B20 BeAu
functional: r2SCAN+SOC
atomic volume: 12.8 Å^3/atom
experiment: volume 12.71 Å³/atom (diffraction)

tetragonal Mn-Co-Zn compound Mn₂CoZn [P4mm, #99], +1.5% biaxial strain in the (100) plane
functional: GGA-PBEsol
remark: doubtful
wavenumber of the lowest-lying optical phonon at the Brillouin zone centre (negative if imaginary): 160.0 cm^-1

tetragonal Sc-Zn-Ga compound ScZn₂Ga [P4/mmm, #123]
functional: OFR2
heat of formation: -0.38 eV atom⁻¹

tetragonal Pd-Cu compound Pd₃Cu [I4/mmm, #139]
functional: HSE
heat of formation: -0.12 eV atom⁻¹

orthorhombic HfTi₂O (hafnium titanium oxide) [Cmmm, #65]
functional: LDA
atomic volume: 13.7 Å^3/atom

tetragonal dimanganese arsenide [P4/nmm, #129], +3% uniaxial strain along [100]
functional: r²SCAN
atomic volume: 15.9 Å^3/atom
experiment: unstrained Mn2As (P4/nmm): volume 14.86 Å³/atom (diffraction)

Cu2ZnSnS3Se [P1]
functional: PBEsol+D3
remark: doubtful: the gap is so narrow that the bands may be crossed or inverted
calculated electronic band gap: 0.05 eV

Cd2Hg2S3Se [Amm2]
functional: PBE0-1/3+SOC
calculated minimum direct band gap: 2.158 eV